Computed values

orthorhombic lanthanum gallate (#62) was studied in optB86b-vdW, under hydrostatic pressure, where its bulk modulus equals 165 GPa. In the lab, it shows a bulk modulus of 165 GPa (second-order Birch-Murnaghan fit to published V-P data).
Within LDA, orthorhombic europium(III) fluoride is found to have a volume of 12.0 Å³ per atom. Experimentally, it has a volume of 12.74 Å³/atom (diffraction).